Within PBEsol, Ga substituting for Au in Ti2PdAu (Pmm2) (25% Ga) is found to have a cell length a of 2.748 Å, a lattice constant b of 4.601 Å, a lattice parameter c of 4.888 Å, an average distance from the dopant site to its 12 nearest neighbors of 2.771 Å and a ΔV/V (per-atom volumes) of -1.055 %.
Within LDA, graphite (C) (P63/mmc) (remark: doubtful: the pseudopotential, basis or grid may have caused an error) is found to have an average volume per atom of 8.5 Å3/atom. In the lab, it shows a volume of 8.82 Å³/atom (diffraction).